Computed values

Calculations on a (112̄0)-oriented surface of Ga₂AsBi in R3m, no. 160 (8.4 Å thin film) with revPBE yield a CBM depth below vacuum of 3.42 eV.
Calculations on a (100)-oriented surface of MnP-type WP in Pnma, no. 62 (5.8 Å thin film) with PBE yield a surface formation energy of 2.18 J m⁻².
With PBEsol, we obtain for the (11-20) surface of In2NSb in R3m (3.9 Å film) a CBM depth below vacuum of 4.02 eV.
Calculations on the (100) surface of Ni2AlAs in Pmn21 (3.5 Å film) with PBE yield a DOS within ~0.2 eV of E_F of 0.588 states/eV per atom.
With PBEsol, we obtain for a neutral vacant Sr site (VSr) in Li₂SrHfGe₂ in P6̄2m, no. 189 (supercell size: 36 atoms, reference: pure elements) (remark: doubtful: it includes the strain energy of another functional's geometry) an E_form of 2.59 eV.
In the lab, undoped YNbO4 (monoclinic fergusonite, C2/c) shows a band gap of 4.56 eV (powder, 300 K, diffuse reflectance). Calculations on N on the O site (NO) (4-fold site) in YNbO₄ in P2/c, no. 13 (substituted fraction x = 1/16) with PBE yield a calculated width of the largest electronic gap close to E_F of 2.077 eV and a calculated E_gap (HOMO-LUMO) of 0.795 eV.
Calculations on a neutral vacant In site (VIn) in Cu₂InAlSe₄ in P3̄m1, no. 164 (supercell size: 32 atoms, reference: pure elements) with PBE (remark: doubtful) yield an E_form of 2.82 eV.
With PBE, we obtain for a neutral Nb-on-Li antisite (NbLi) (site 1 of 2) in Li₂TaNbO₆ in R3, no. 146 (40-atom supercell) a net spin magnetisation per cell of 1.999 Bohr magnetons.
With PBE, we obtain for a neutral vacant P site (VP) (site 4 of 4) in InAl₂P₃ in Pmm2, no. 25 (supercell size: 24 atoms, reference: pure elements) an E_form of 4.30 eV.
Measurements on MgO (Fm-3m) find a surface energy of 1.2 J/m² (single crystal, solid-vapour). Calculations on the (110) surface of MgO in Fm-3m (13.5 Å film) with PBE yield a surface formation energy of 2.14 J m⁻².
With rev-vdW-DF2, we obtain for PtTe in R3̄m, no. 166 a DOS within ~0.4 eV of E_F of 0.467 states/eV per atom.
When Fe (bcc, Im-3m) is measured, the mean surface energy is 2.1 J/m². With LDA, we obtain for a (001)-oriented surface of Fe in Fm3̄m, no. 225 (3.4 Å thin film) (remark: doubtful: it includes the strain energy of another functional's geometry) a surface formation energy of 3.56 J m⁻².